With SCAN, we obtain for tetragonal beryllium selenide [P42/mnm] (uniaxial ε_[001] = +2%, ε_⊥ = 0) a calculated minimum direct energy gap of 3.624 eV. As measured, unstrained BeSe (zincblende, F-43m) has a smallest direct gap of 5.5 eV (direct gap at zone centre).
Calculations on rhombohedral InAlN2 [R-3m] with mTASK yield a calculated minimum direct energy gap of 3.448 eV. Experimentally, Al0.5In0.5N (alloy, wurtzite, P63mc) has an optical gap of 2.56 eV (film, sputtered on sapphire, degenerate n-type 10^20-10^21 cm-3, Burstein-Moss shifted).
With RS-DDH, we obtain for tetragonal MgZn2O3 [I-4m2] (ε_biax = -2% in the (001) plane) a calculated minimum direct energy gap of 3.796 eV. Measurements on MgZn2O3 (alloy, P63mc) find a band gap of 3.99 eV (film, optical transmission).
With HSE12, we obtain for tetragonal LiBrF4 [I-4] a calculated minimum direct energy gap of 5.903 eV.
Calculations on CdSiN2 [I-42d] (-2.25% biaxial strain in the (001) plane) with PBE0 yield a calculated minimum direct energy gap of 4.451 eV.
Calculations on monoclinic Ga4Te3Se [Pm] ([100]–[010] shear strain: +3%) with GLLB-SC yield a calculated minimum direct energy gap of 1.056 eV.
With GGA-PBEsol, we obtain for tetragonal Na2AgPO4 [I-42m] a calculated minimum direct energy gap of 2.490 eV.
With DD-r2SCANH, we obtain for tetragonal MgZnS2 [I-42d] (at 1 GPa) a calculated minimum direct energy gap of 4.867 eV.
Calculations on tetragonal Li2LaAlO4 [I-42m] (ε_biax = +1.6% in the (110) plane) with HSE06 hybrid DFT yield a calculated minimum direct energy gap of 6.660 eV.
Calculations on orthorhombic Al2In2PAsSb2 [Fmm2] (under uniaxial strain of -2% in the [100] direction) with HSEsol yield a calculated minimum direct energy gap of 0.758 eV, a ΔE vs. the undeformed cell of 3.157 meV atom⁻¹ and a uniaxial stress σ (positive in tension) of -1.873 GPa.
With HSE06 hybrid DFT, we obtain for tetragonal Sc4InN5 [I4/m] a calculated minimum direct energy gap of 2.519 eV.
With DFT-LDA, we obtain for tetragonal Cu2ZnO4 [I41/amd] a calculated minimum direct energy gap of 0.504 eV.
With HSE06 hybrid DFT, we obtain for Ba2Ag2AsP [P-6m2] a calculated minimum direct energy gap of 0.803 eV, a reciprocal of the direction-averaged inverse hole effective mass of 0.116 m_0, a polycrystalline shear modulus in the Voigt-Reuss-Hill approximation of 33.49 GPa, a Hill-averaged Young's modulus of 82.34 GPa, an elastic stiffness coefficient c11 of 113.6 GPa and an elastic stiffness coefficient c12 of 34.07 GPa.
Calculations on orthorhombic Ga3AlP2Sb2 [Cmm2] (under uniaxial strain of +1.5% in the [001] direction) with GW (G0W0@HSE06) yield a calculated minimum direct energy gap of 1.069 eV.
Calculations on tetragonal BeZnSe2 [P-4m2] (under uniaxial strain of +1% in the [001] direction) with HSE06 hybrid DFT yield a calculated minimum direct energy gap of 3.478 eV.
With HSE03, we obtain for rhombohedral boron phosphide [R-3m] a calculated minimum direct energy gap of 3.131 eV. Measurements on BP (F-43m) find a smallest direct gap of 4.25 eV (film, photo- and electroreflectance).
Calculations on tetragonal GaAl4P5 [I-4] ((001) biaxial strain, ε_∥ = +1.6%, ε_⊥ = 0) with GGA-PBEsol yield a calculated minimum direct energy gap of 2.051 eV.
With DD-r2SCANH, we obtain for SrAl4O7 [C2/c] a calculated minimum direct energy gap of 7.747 eV. As measured, SrAl4O7 (C2/c) has an optical gap of 5.11 eV (powder, doped with 15% Dy3+, combustion synthesis, UV absorption).
Calculations on monoclinic Rb3BAs2 [C2/c] ([001]–[010] shear strain: +5.4%) with HSE06 hybrid DFT yield a calculated minimum direct energy gap of 2.382 eV.
Calculations on monoclinic Sn3Ge3Se2Te4 [Cm] (at 6 GPa) with r2SCAN+rVV10 (remark: doubtful: the gap is so narrow that the bands may be crossed or inverted) yield a calculated minimum direct energy gap of 0.148 eV.
Calculations on tetragonal Li2MgZnAs2 [P-4m2] with HSE06 hybrid DFT yield a calculated minimum direct energy gap of 1.821 eV.
With HSE06+D3, we obtain for rhombohedral CaAgSeCl [R-3m] (ε_biax = +1.5% in the (0001) plane) a calculated minimum direct energy gap of 2.625 eV, a ΔE vs. the undeformed cell of 2.468 meV atom⁻¹ and an average in-plane stress (σ_xx + σ_yy)/2 (tensile > 0) of 1.063 GPa.
With HISS, we obtain for CsSbBr6 [R-3] a calculated minimum direct energy gap of 2.833 eV.
With GW (G0W0@HSE06), we obtain for cubic zinc sulfide (ε_biax = -2% in the (110) plane) a calculated minimum direct energy gap of 3.899 eV. In the lab, unstrained ZnS (sphalerite, F-43m) shows a band gap of 3.6 eV (at Γ).